Calculated properties

We ran r²SCAN+D4 on bismuth trioxide in P4/nmm and found that its bulk modulus is 58 GPa. Experimentally, Bi2O3 (alpha, monoclinic, P21/c) has a bulk modulus of 85.4 GPa (powder, 300 K, high-pressure synchrotron XRD).
We ran r²SCAN on Zn₂Sc₃In₅Sn₂O₁₈ in P1̄ and found that its binding energy of a hydrogen-like donor is 25.5 meV, its orbital radius of a hydrogen-like donor is 19.5 Å and its static permittivity that screens a point charge is 14.5.
We ran r²SCAN on the (001) surface plane of barium orthoplumbate in Cmce and found that its surface energy is 0.76 J/m².
When Rb₂Mg₇Mo₁₂O₃₂ in R3̄m is calculated with r²SCAN, the volume is 12.1 Å³ per atom.
We ran r²SCAN on AgPt₅F₂₈ in P1̄ and found that its energy of formation is -1.31 eV per atom.
When the (010) surface plane of BaMn₃(P₂O₇)₂ in P2₁/c is calculated with r²SCAN+U, the surface energy is 0.69 J/m².
When RhCdIn in Fddd is calculated with r²SCAN, the volume is 20.0 Å³ per atom.
When ScMo3 in P4/nmm is calculated with GGA-PBEsol, the volume is 17.1 Å³ per atom.